Bi2 F1 Sn1 Te2 (P-3m1) / r2SCAN / net magnetic moment: 0.00 μB/atom
B3 K1 Mg4 O9 (P2/c) / r2SCAN / electronic permittivity: 2.30 / lowest optical vibration: 52 cm⁻¹ / highest vibration at Γ, with the longitudinal shift: 1425 cm⁻¹ / polar coupling factor 1/ε∞ − 1/ε0: 0.249
Cs3 Ga5 In4 (I-4m2) / r2SCAN with independent particles and r2SCAN's gap, where absorption reaches 1 per μm (remark: by direct transitions alone, 0.22 eV above the indirect gap) / photon energy at which absorption reaches 1 per μm: 0.45 eV
Al2 Ge1 O6 Sr1 (Cmcm), temperature: 300 / Boltzmann equation in PET-MAD, on a structure that the potential relaxed and DFT didn't / share of the lattice thermal conductivity that is tunnelling between modes at 300 K by the Boltzmann equation in a learned potential: 3 % / share of the heat-carrying phonons' scattering that is by four-phonon collisions at 300 K by the Boltzmann equation in a learned potential: 3 % / free path beyond which half of the heat is carried at 300 K by the Boltzmann equation in a learned potential: 30.4 nm
La3 Se3 Sn1 Sr1 (Pm-3m), element: La / r2SCAN+rVV10 / field gradient Vzz at La: -11.39 10²¹ V/m² / asymmetry η of the gradient at La: 0.00 / quadrupole coupling of ¹³⁹La: 56.76 MHz / frequency of ¹³⁹La's highest NQR line: 12.16 MHz
In2SeS (R3m) / HSE06 / theoretical least direct gap: 1.37 eV
Be2 Ge1 Li4 Si1 (P-6m2) / anisotropic Eliashberg theory in PBEsol / superconducting temperature by anisotropic Eliashberg theory: 0.0 K
B2SeS (R3m) / r2SCAN, averaged at 300 K / mean hole mass: 0.70 mₑ
Mg1 S2 Tl2 (P-3m1) / r2SCAN / density-of-states mass of the electrons: 0.66 mₑ / electron mass in the lightest direction: 0.40 mₑ / electron mass in the heaviest direction: 0.45 mₑ / electrons' distance to the next band at their edge: 1.74 eV / density-of-states mass of the holes: 0.92 mₑ / hole mass in the lightest direction: 0.18 mₑ
Cu1 H1 Li2 (R-3m) / r2SCAN / volume: 10.0 Å³/atom
Ir1 O6 Rh2 (C2/m) / linear response in PBEsol / electron-phonon coupling λ: 0.16
Au2 Rb1 (Fd-3m) / r2SCAN / width of the hyperbolic range of photon energy: 0.00 eV / chroma C*: 16 / lightness L*: 71 / redness a*: 12 / yellowness b*: 10 / least plasma energy over polarisations: 4.63 eV
Ba1 Pb2 S3 (I4/mmm) / r2SCAN+rVV10 / density: 6.31 g/cm³ / cohesive energy: 4.19 eV/atom
C2 In1 Nb2 Ta1 (P6<sub>3</sub>/mmc) / r2SCAN / root-mean-square Fermi velocity: 3.41 10⁵ m/s
N3 Ta1 Ti1 (R3c) / r2SCAN / theoretical band gap: 1.46 eV
Ti2CN (R-3m) / PBEsol, fully quasi-harmonic / mean linear thermal expansion at 300 K in the full quasi-harmonic approximation by PBEsol: 6.6 10⁻⁶/K; vs experimental value: TiC0.5N0.5 (alloy, Fm-3m): linear thermal expansion coefficient 8.8 10⁻⁶/K (298 to 1273 K, high-temperature powder XRD)
sodium magnesium fluoride (I4/mcm) / r2SCAN / electronic permittivity: 1.89 / lowest optical vibration: -95 cm⁻¹ / highest vibration at Γ, with the longitudinal shift: 641 cm⁻¹
Cr2Se2IBr (Pmmm) / r2SCAN+rVV10, averaged at 300 K / mean hole mass: 0.54 mₑ
chalcopyrite BeGeN<sub>2</sub> / r2SCAN / formation energy: -0.76 eV/atom
Ag2 Lu5 Pd4 Y2 (I4/mmm) / a learned potential, on a structure that the potential relaxed and DFT didn't / volume by a learned potential, on a structure that it relaxed and DFT didn't: 21.55 Å³ per atom / formation energy by a learned potential, on a structure that it relaxed and DFT didn't: -0.681 eV per atom / energy above rivals by a learned potential, on a structure that it relaxed and DFT didn't: 18 meV per atom
Br4 K1 Nb1 Se1 (C2) / r2SCAN+rVV10, at 0 K, by one route / spontaneous polarisation: 36.7 μC/cm²
Ba1 Ga1 H5 (R32) / PBE / volume: 12.7 Å³/atom
Ac2 Hg1 Ir1 (R3m) / r2SCAN / net magnetic moment: 0.00 μB/atom
Ba1 Ca2 Sb2 (P-3m1) / r2SCAN / formation energy: -1.30 eV/atom